At the MACE-MPA-0 (machine-learned potential) level, GaAg2Co2Sb (space group P-6m2) shows a Hill-averaged shear modulus G_H of 31.01 GPa, a Young's modulus (Voigt–Reuss–Hill average) of 85.08 GPa, an elastic stiffness coefficient c11 of 168.7 GPa, an elastic stiffness coefficient c12 of 84.30 GPa, an elastic stiffness coefficient c13 of 81.99 GPa and an elastic stiffness coefficient c33 of 160.2 GPa. At the SevenNet-0 (machine-learned potential) level, CuAlGaTe4 (space group P222) shows a Hill-averaged shear modulus G_H of 9.21 GPa, a Young's modulus (Voigt–Reuss–Hill average) of 25.15 GPa, a Voigt-Reuss-Hill Poisson ratio ν_VRH of 0.365, a longitudinal acoustic velocity (polycrystalline average) of 2.876 km s⁻¹, an isotropic aggregate V_S of 1.326 km s⁻¹ and a Debye characteristic temperature from elastic data of 142.6 K. According to MACE-MPA-0 (machine-learned potential), La2RbCsO4 (space group P-6m2) has a Hill-averaged shear modulus G_H of 30.43 GPa, a Young's modulus (Voigt–Reuss–Hill average) of 78.45 GPa, an elastic stiffness coefficient c11 of 143.0 GPa, an elastic stiffness coefficient c12 of 52.43 GPa, an elastic stiffness coefficient c13 of 24.24 GPa and an elastic stiffness coefficient c33 of 92.32 GPa. At the SevenNet-l3i5 (machine-learned potential) level, BaSrCdP2 (space group Cmc21) shows a Hill-averaged shear modulus G_H of 20.72 GPa, a Young's modulus (Voigt–Reuss–Hill average) of 53.11 GPa, a Voigt-Reuss-Hill Poisson ratio ν_VRH of 0.282, a longitudinal acoustic velocity (polycrystalline average) of 3.869 km s⁻¹, an isotropic aggregate V_S of 2.134 km s⁻¹ and a Debye characteristic temperature from elastic data of 230.1 K. At the PET-OMat-S (machine-learned potential) level, Ni4AuSr (space group P-6m2) shows a Hill-averaged shear modulus G_H of 48.56 GPa, a Young's modulus (Voigt–Reuss–Hill average) of 126.7 GPa, an elastic stiffness coefficient c11 of 151.0 GPa, an elastic stiffness coefficient c12 of 68.35 GPa, an elastic stiffness coefficient c13 of 84.92 GPa and an elastic stiffness coefficient c33 of 210.8 GPa. According to MACE-MPA-0 (machine-learned potential), BeO (beryllia) (space group Fm-3m) has a Hill-averaged shear modulus G_H of 133.1 GPa, a Young's modulus (Voigt–Reuss–Hill average) of 330.8 GPa, an elastic stiffness coefficient c11 of 263.5 GPa, an elastic stiffness coefficient c12 of 189.5 GPa, an elastic stiffness coefficient c44 of 289.6 GPa and a Voigt-Reuss-Hill Poisson ratio ν_VRH of 0.243. Measurements on BeO (P63mc) find a Young's modulus of 310 GPa (ceramic) and a Poisson's ratio of 0.25 (ceramic, rough typical value). Measurements on BeO (bromellite, P63mc) find a shear modulus of 161.8 GPa (ultrasonic). At the SevenNet-0 (machine-learned potential) level, ScLuLa2O6 (space group P-6m2) shows a Hill-averaged shear modulus G_H of 36.06 GPa, a Young's modulus (Voigt–Reuss–Hill average) of 97.70 GPa, an elastic stiffness coefficient c11 of 145.9 GPa, an elastic stiffness coefficient c12 of 95.82 GPa, an elastic stiffness coefficient c13 of 57.24 GPa and an elastic stiffness coefficient c33 of 327.3 GPa. At the DFT-PBEsol level, HfSiO4 (hafnium orthosilicate) (space group Cmmm) shows a Hill-averaged shear modulus G_H of 138.1 GPa, a Young's modulus (Voigt–Reuss–Hill average) of 351.7 GPa, a Voigt-Reuss-Hill Poisson ratio ν_VRH of 0.274, a longitudinal acoustic velocity (polycrystalline average) of 7.731 km s⁻¹ and an isotropic aggregate V_S of 4.315 km s⁻¹. Experimentally, HfSiO4 (I41/amd) has a Young's modulus of 297 GPa (powder, nanoindentation). At the DFT-r2SCAN level, In4GeSb2Se (space group I-42m) shows a Hill-averaged shear modulus G_H of 21.75 GPa, a Young's modulus (Voigt–Reuss–Hill average) of 56.19 GPa, an elastic stiffness coefficient c11 of 63.52 GPa, an elastic stiffness coefficient c12 of 36.12 GPa, an elastic stiffness coefficient c13 of 35.04 GPa and an elastic stiffness coefficient c33 of 65.20 GPa. At the PET-MAD-S 1.6 (machine-learned potential) level, TiHfAsP (space group P63mc) shows a Hill-averaged shear modulus G_H of 84.01 GPa, a Young's modulus (Voigt–Reuss–Hill average) of 206.6 GPa, an elastic stiffness coefficient c11 of 212.2 GPa, an elastic stiffness coefficient c12 of 73.46 GPa, an elastic stiffness coefficient c13 of 91.68 GPa and an elastic stiffness coefficient c33 of 206.9 GPa. At the MACE-MPA-0 (machine-learned potential) level, CrCsS2O8 (space group P-3) shows a Hill-averaged shear modulus G_H of 22.24 GPa, a Young's modulus (Voigt–Reuss–Hill average) of 54.35 GPa, an elastic stiffness coefficient c11 of 73.15 GPa, an elastic stiffness coefficient c12 of 10.48 GPa, an elastic stiffness coefficient c13 of 19.27 GPa and an elastic stiffness coefficient c33 of 50.34 GPa. According to SevenNet-l3i5 (machine-learned potential), Pt2PdRh21 (space group Immm) has a Hill-averaged shear modulus G_H of 93.31 GPa, a Young's modulus (Voigt–Reuss–Hill average) of 249.8 GPa, a Voigt-Reuss-Hill Poisson ratio ν_VRH of 0.338, a longitudinal acoustic velocity (polycrystalline average) of 5.471 km s⁻¹, an isotropic aggregate V_S of 2.704 km s⁻¹ and a Debye characteristic temperature from elastic data of 371.4 K. At the MACE-MPA-0 (machine-learned potential) level, AlGaZnSe4 (space group I-4) shows a Hill-averaged shear modulus G_H of 24.08 GPa, a Young's modulus (Voigt–Reuss–Hill average) of 60.56 GPa, an elastic stiffness coefficient c11 of 61.19 GPa, an elastic stiffness coefficient c12 of 28.69 GPa, an elastic stiffness coefficient c13 of 33.00 GPa and an elastic stiffness coefficient c33 of 63.14 GPa. According to DFT-PBEsol, PtCo6Rh (space group P-6m2) has a Hill-averaged shear modulus G_H of 107.2 GPa, a Young's modulus (Voigt–Reuss–Hill average) of 280.6 GPa, an elastic stiffness coefficient c11 of 379.4 GPa, an elastic stiffness coefficient c12 of 196.4 GPa, an elastic stiffness coefficient c13 of 147.6 GPa and an elastic stiffness coefficient c33 of 460.0 GPa. At the MACE-MPA-0 (machine-learned potential) level, BaCuSbTe3 (space group P21/m) shows a Hill-averaged shear modulus G_H of 14.56 GPa, a Young's modulus (Voigt–Reuss–Hill average) of 36.77 GPa, a Voigt-Reuss-Hill Poisson ratio ν_VRH of 0.263, a longitudinal acoustic velocity (polycrystalline average) of 2.804 km s⁻¹, an isotropic aggregate V_S of 1.591 km s⁻¹ and a Debye characteristic temperature from elastic data of 162.7 K. According to PET-OMat-S (machine-learned potential), Mo2Co4NbTa (space group P-4m2) has a Hill-averaged shear modulus G_H of 56.89 GPa, a Young's modulus (Voigt–Reuss–Hill average) of 155.5 GPa, an elastic stiffness coefficient c11 of 288.8 GPa, an elastic stiffness coefficient c12 of 121.4 GPa, an elastic stiffness coefficient c13 of 173.5 GPa and an elastic stiffness coefficient c33 of 237.9 GPa.